DFT results

Formula, Space group, Method, Remark, Result, experiment
NiPt2Fe3, C2/m, PET-OMat-S (machine-learned potential), -, Hill-averaged shear modulus GH 74.43 GPa; polycrystalline Young's modulus (Hill) 196.0 GPa; maximum zone-centre vibrational frequency of the computational cell 244.0 cm^-1; alloy formation enthalpy from the R-3m parent compounds NiFe and PtFe -9.623 meV per atom; Poisson's ratio νH in the Hill approximation 0.316; longitudinal wave velocity of the polycrystalline aggregate 4.627 km s⁻¹, -
Sc4AlN5, C2/m, PBEsol, -, Hill-averaged shear modulus GH 159.7 GPa; polycrystalline Young's modulus (Hill) 384.8 GPa; Poisson's ratio νH in the Hill approximation 0.205; longitudinal wave velocity of the polycrystalline aggregate 9.971 km s⁻¹; aggregate shear-wave velocity VS 6.074 km s⁻¹; Debye characteristic temperature from elastic data 908.7 K, -
ordered InSb0.75P0.25, P-43m, PBEsol, doubtful, Hill-averaged shear modulus GH 15.49 GPa; polycrystalline Young's modulus (Hill) 41.92 GPa; maximum zone-centre vibrational frequency of the computational cell 269.4 cm^-1; Poisson's ratio νH in the Hill approximation 0.353; Vickers hardness HV from an empirical formula 2.340 GPa; longitudinal wave velocity of the polycrystalline aggregate 3.511 km s⁻¹, -
SnSiGeN4, Pm, PET-MAD-S 1.6 (machine-learned potential), -, Hill-averaged shear modulus GH 67.39 GPa; polycrystalline Young's modulus (Hill) 175.6 GPa; maximum zone-centre vibrational frequency of the computational cell 1008 cm^-1; alloy formation enthalpy from the Pm parent compounds SnGe2N4 and SnSi2N4 -19.51 meV per atom; Poisson's ratio νH in the Hill approximation 0.303; Vickers hardness HV from an empirical formula 10.18 GPa, -
K5BaSrSb3, I-4m2, PBEsol, -, Hill-averaged shear modulus GH 9.45 GPa; polycrystalline Young's modulus (Hill) 23.79 GPa; maximum zone-centre vibrational frequency of the computational cell 130.5 cm^-1; alloy formation enthalpy from the I4/mmm parent compounds K5Sr2Sb3 and K5Ba2Sb3 3.997 meV per atom, -
Zn4TeSe2O, P-42m, MACE-MPA-0 (machine-learned potential), -, Hill-averaged shear modulus GH 19.26 GPa; polycrystalline Young's modulus (Hill) 52.31 GPa; maximum zone-centre vibrational frequency of the computational cell 363.9 cm^-1; alloy formation enthalpy from the P-43m parent compounds Zn4TeSe3 and Zn4TeO3 44.47 meV per atom; Poisson's ratio νH in the Hill approximation 0.358; longitudinal wave velocity of the polycrystalline aggregate 3.976 km s⁻¹, -
NiAgCu2, P4mm, MACE-MPA-0 (machine-learned potential), -, Hill-averaged shear modulus GH 45.47 GPa; polycrystalline Young's modulus (Hill) 121.6 GPa; single-crystal elastic constant C11 194.2 GPa; single-crystal elastic constant C12 66.42 GPa; single-crystal elastic constant C13 113.8 GPa; single-crystal elastic constant C33 147.4 GPa, -
Pb6SeSTe4, Cmmm, GFN1-xTB (tight binding), -, Hill-averaged shear modulus GH 46.53 GPa; polycrystalline Young's modulus (Hill) 120.4 GPa; maximum zone-centre vibrational frequency of the computational cell 255.9 cm^-1; Poisson's ratio νH in the Hill approximation 0.294; longitudinal wave velocity of the polycrystalline aggregate 4.174 km s⁻¹; aggregate shear-wave velocity VS 2.256 km s⁻¹, -
BaAgCuO2, C2/c, MACE-MPA-0 (machine-learned potential), -, Hill-averaged shear modulus GH 15.66 GPa; polycrystalline Young's modulus (Hill) 42.63 GPa; Poisson's ratio νH in the Hill approximation 0.361; longitudinal wave velocity of the polycrystalline aggregate 3.409 km s⁻¹; aggregate shear-wave velocity VS 1.590 km s⁻¹; Debye characteristic temperature from elastic data 202.4 K, -
ZnCd2Hg3Te6, P1, Stillinger-Weber (force field), -, Hill-averaged shear modulus GH 17.16 GPa; polycrystalline Young's modulus (Hill) 45.58 GPa; maximum zone-centre vibrational frequency of the computational cell 250.6 cm^-1; alloy formation enthalpy from the Cm parent compounds ZnHgTe2 and CdHgTe2 1.618 meV per atom; Poisson's ratio νH in the Hill approximation 0.328; longitudinal wave velocity of the polycrystalline aggregate 3.097 km s⁻¹, -
Pb, Fm-3m, MACE-MPA-0 (machine-learned potential), -, Hill-averaged shear modulus GH 9.87 GPa; polycrystalline Young's modulus (Hill) 27.40 GPa; single-crystal elastic constant C11 48.93 GPa; single-crystal elastic constant C12 36.86 GPa; single-crystal elastic constant C44 13.72 GPa; Poisson's ratio νH in the Hill approximation 0.388, "shear modulus = 5.59 GPa (293 K, typical value), Young's modulus = 16 GPa (thin rod), C11 = 49.5 GPa (at room temperature, on a single crystal), C12 = 40.3 GPa (single crystal, 298 K), C44 = 14.4 GPa (single crystal, 293 K, ultrasonic), Poisson's ratio = 0.44 (cast)"
MnFe2Ni9, P4/mmm, MEAM (force field), -, Hill-averaged shear modulus GH 85.92 GPa; polycrystalline Young's modulus (Hill) 222.8 GPa; single-crystal elastic constant C11 266.9 GPa; single-crystal elastic constant C12 139.6 GPa; single-crystal elastic constant C13 139.7 GPa; single-crystal elastic constant C33 269.8 GPa, -
BiSbSeTe2, C2/m, PET-OMat-S+D3(BJ) (machine-learned potential), -, Hill-averaged shear modulus GH 17.80 GPa; polycrystalline Young's modulus (Hill) 45.67 GPa, -
CuAu-ordered GaAs0.5P0.5, -, PBE+D3, -, Hill-averaged shear modulus GH 44.33 GPa; polycrystalline Young's modulus (Hill) 109.9 GPa; alloy formation enthalpy from the F-43m parent compounds GaAs and GaP 7.639 meV per atom; Poisson's ratio νH in the Hill approximation 0.240; longitudinal wave velocity of the polycrystalline aggregate 5.311 km s⁻¹; aggregate shear-wave velocity VS 3.107 km s⁻¹, -
Hf3ZrSi4S4, I4mm, PET-OMat-S+D3(BJ) (machine-learned potential), -, Hill-averaged shear modulus GH 102.8 GPa; polycrystalline Young's modulus (Hill) 247.7 GPa; maximum zone-centre vibrational frequency of the computational cell 413.1 cm^-1; alloy formation enthalpy from the P4/nmm parent compounds ZrSiS and HfSiS 0.324 meV per atom; Poisson's ratio νH in the Hill approximation 0.205; longitudinal wave velocity of the polycrystalline aggregate 6.125 km s⁻¹, -
MgZnGe2O6, R3, rigid-ion Morse (force field), -, Hill-averaged shear modulus GH 89.63 GPa; polycrystalline Young's modulus (Hill) 232.2 GPa; single-crystal elastic constant C11 383.4 GPa; single-crystal elastic constant C12 147.8 GPa; single-crystal elastic constant C13 88.76 GPa; single-crystal elastic constant C33 309.0 GPa, -
Fe2Ni3, C2/m, MACE-MPA-0 (machine-learned potential), -, Hill-averaged shear modulus GH 82.19 GPa; polycrystalline Young's modulus (Hill) 214.4 GPa; Poisson's ratio νH in the Hill approximation 0.304; longitudinal wave velocity of the polycrystalline aggregate 5.888 km s⁻¹; aggregate shear-wave velocity VS 3.123 km s⁻¹; Debye characteristic temperature from elastic data 462.5 K, -
Hf4NbC5, I4/mmm, PET-OMat-S (machine-learned potential), -, Hill-averaged shear modulus GH 175.9 GPa; polycrystalline Young's modulus (Hill) 424.9 GPa; single-crystal elastic constant C11 472.0 GPa; single-crystal elastic constant C12 149.6 GPa; single-crystal elastic constant C13 104.5 GPa; single-crystal elastic constant C33 520.5 GPa, -
normal spinel zinc orthostannate, Fd-3m, MACE-MPA-0 (machine-learned potential), -, Hill-averaged shear modulus GH 48.62 GPa; polycrystalline Young's modulus (Hill) 131.8 GPa; single-crystal elastic constant C11 189.6 GPa; single-crystal elastic constant C12 134.1 GPa; single-crystal elastic constant C44 70.81 GPa; Poisson's ratio νH in the Hill approximation 0.356, -
TiTaSi2, P-6m2, PET-OMAD-S (machine-learned potential), -, Hill-averaged shear modulus GH 72.63 GPa; polycrystalline Young's modulus (Hill) 189.5 GPa; Poisson's ratio νH in the Hill approximation 0.305; longitudinal wave velocity of the polycrystalline aggregate 5.750 km s⁻¹; aggregate shear-wave velocity VS 3.046 km s⁻¹; Debye characteristic temperature from elastic data 410.0 K, -
MgCdSn2O6, Cm, MACE-MPA-0 (machine-learned potential), -, Hill-averaged shear modulus GH 27.00 GPa; polycrystalline Young's modulus (Hill) 71.31 GPa; maximum zone-centre vibrational frequency of the computational cell 630.3 cm^-1; Poisson's ratio νH in the Hill approximation 0.321; longitudinal wave velocity of the polycrystalline aggregate 4.207 km s⁻¹; aggregate shear-wave velocity VS 2.162 km s⁻¹, -
Fe2CoNi, Pmmm, EAM (force field), -, Hill-averaged shear modulus GH 46.18 GPa; polycrystalline Young's modulus (Hill) 124.9 GPa; Poisson's ratio νH in the Hill approximation 0.352; longitudinal wave velocity of the polycrystalline aggregate 4.911 km s⁻¹; aggregate shear-wave velocity VS 2.349 km s⁻¹; Debye characteristic temperature from elastic data 349.7 K, -
ZnSiSb2, R3m, PET-OMAD-S (machine-learned potential), -, Hill-averaged shear modulus GH 18.95 GPa; polycrystalline Young's modulus (Hill) 50.71 GPa; single-crystal elastic constant C11 81.65 GPa; single-crystal elastic constant C12 49.22 GPa; single-crystal elastic constant C13 29.98 GPa; single-crystal elastic constant C33 87.78 GPa, -
Mg3Zn5Se6Te2, P1, PET-OMat-S+D3(BJ) (machine-learned potential), -, Hill-averaged shear modulus GH 19.30 GPa; polycrystalline Young's modulus (Hill) 51.49 GPa; maximum zone-centre vibrational frequency of the computational cell 318.0 cm^-1; alloy formation enthalpy from the Cm parent compounds Zn4Se3Te and Mg4Se3Te 10.74 meV per atom; Poisson's ratio νH in the Hill approximation 0.334; longitudinal wave velocity of the polycrystalline aggregate 4.091 km s⁻¹, -
Ge4TeSe3, R3m, PET-MAD-S 1.6 (machine-learned potential), -, Hill-averaged shear modulus GH 16.74 GPa; polycrystalline Young's modulus (Hill) 41.56 GPa; single-crystal elastic constant C11 74.76 GPa; single-crystal elastic constant C12 19.94 GPa; single-crystal elastic constant C13 24.49 GPa; single-crystal elastic constant C33 20.32 GPa, -
B6AsP2Sb3, P31m, SevenNet-l3i5 (machine-learned potential), -, Hill-averaged shear modulus GH 75.12 GPa; polycrystalline Young's modulus (Hill) 191.1 GPa; maximum zone-centre vibrational frequency of the computational cell 785.4 cm^-1; alloy formation enthalpy from the P3m1 parent compounds B2PSb and B2AsSb -7.417 meV per atom; Poisson's ratio νH in the Hill approximation 0.272; Vickers hardness HV from an empirical formula 11.34 GPa, -
Sc6Ga2BAl3N12, P31m, SevenNet-0 (machine-learned potential), -, Hill-averaged shear modulus GH 55.45 GPa; polycrystalline Young's modulus (Hill) 148.4 GPa; maximum zone-centre vibrational frequency of the computational cell 804.0 cm^-1; alloy formation enthalpy from the P3m1 parent compounds Sc2GaAlN4 and Sc2BAlN4 -11.55 meV per atom; Poisson's ratio νH in the Hill approximation 0.338; longitudinal wave velocity of the polycrystalline aggregate 7.744 km s⁻¹, -
PbZrSn2O8, Cmm2, SevenNet-0+D3(BJ) (machine-learned potential), -, Hill-averaged shear modulus GH 69.58 GPa; polycrystalline Young's modulus (Hill) 183.3 GPa; maximum zone-centre vibrational frequency of the computational cell 697.9 cm^-1; alloy formation enthalpy from the Cmmm parent compounds PbSn3O8 and PbZr3O8 8.488 meV per atom, -
NaAgCO3, P63/mmc, MACE-MPA-0+D3(BJ) (machine-learned potential), -, Hill-averaged shear modulus GH 13.52 GPa; polycrystalline Young's modulus (Hill) 37.26 GPa; single-crystal elastic constant C11 126.2 GPa; single-crystal elastic constant C12 73.58 GPa; single-crystal elastic constant C13 26.18 GPa; single-crystal elastic constant C33 44.13 GPa, -
SnSi2Ge3, I-4m2, PBE, -, Hill-averaged shear modulus GH 44.71 GPa; polycrystalline Young's modulus (Hill) 108.6 GPa; single-crystal elastic constant C11 130.0 GPa; single-crystal elastic constant C12 18.47 GPa; single-crystal elastic constant C13 41.03 GPa; single-crystal elastic constant C33 109.2 GPa, -
ordered Sn0.375Si0.625, P-43m, PET-MAD-S 1.6 (machine-learned potential), -, "Hill-averaged shear modulus GH 36.42 GPa; polycrystalline Young's modulus (Hill) 92.00 GPa; maximum zone-centre vibrational frequency of the computational cell 425.8 cm^-1; mixing enthalpy (reference states: Si and Sn, both in space group Fd-3m) 150.3 meV per atom; Poisson's ratio νH in the Hill approximation 0.263; Vickers hardness HV from an empirical formula 5.499 GPa", -
SnGe2Te2Se, P1, SevenNet-l3i5 (machine-learned potential), -, Hill-averaged shear modulus GH 11.93 GPa; polycrystalline Young's modulus (Hill) 31.59 GPa; maximum zone-centre vibrational frequency of the computational cell 175.7 cm^-1; alloy formation enthalpy from the Cm parent compounds SnGe2Te3 and SnGe2Se3 5.299 meV per atom; Poisson's ratio νH in the Hill approximation 0.324; longitudinal wave velocity of the polycrystalline aggregate 2.821 km s⁻¹, -